Simulation summary

crystal & symmetry & method & volume [Å³ per atom] & measured \\
\hline
perovskite YTiO3 & Pnma & r2SCAN+D3 & 11.4 & volume 11.55 Å³/atom (293 K, diffraction) \\
CsErZnTe3 & Cmcm & r2SCAN+D3 & 35.2 & volume 35.01 Å³/atom (153 K, diffraction) \\
scheelite-type barium tungstate & I4_1/a, tetragonal & HSE06+D3 & 16.4 & - \\
zirconium tin carbide MAX phase & - & r2SCANh & 18.0 & - \\
Cr5Si3 & I4/mcm & GGA-PBE & 11.8 & volume 12.18 Å³/atom (diffraction) \\
monoclinic silver orthovanadate & - & GGA-PBE & 15.4 & volume 14.55 Å³/atom (153 K, diffraction) \\
orthorhombic europium(III) fluoride & - & GGA-PBEsol & 12.6 & volume 12.74 Å³/atom (diffraction) \\
antifluorite potassium selenide & - & r2SCAN+rVV10 & 37.0 & volume 37.69 Å³/atom (diffraction) \\
B32 LiIn & - & r2SCAN meta-GGA & 19.9 & volume 19.53 Å³/atom (diffraction) \\
CdI2-type vanadium(II) chloride & P-3m1, trigonal & PBE0 & 25.3 & - \\
α-iron tetraphosphide & P2_1/c, monoclinic & PBE0 & 14.2 & FeP4 (C2221): volume 14.13 Å³/atom (diffraction) \\
nantokite (copper(I) chloride) & - & optB88-vdW & 19.8 & volume 19.90 Å³/atom (diffraction) \\
potassium nitrate phase II & - & r2SCAN+D4 & 15.2 & volume 15.96 Å³/atom (298 K, diffraction) \\
Pd2MnSn & Fm-3m & PET-OMat (a learned potential that was trained on PBE), at its own relaxed structure and not DFT's & 16.6 & volume 16.25 Å³/atom (diffraction) \\
thiospinel zinc thiochromite & - & rev-vdW-DF2 & 17.6 & volume 17.72 Å³/atom (diffraction) \\
Ca2Fe2O5 (dicalcium ferrite) & Pnma, orthorhombic & r2SCAN meta-GGA & 12.3 & volume 12.40 Å³/atom (diffraction) \\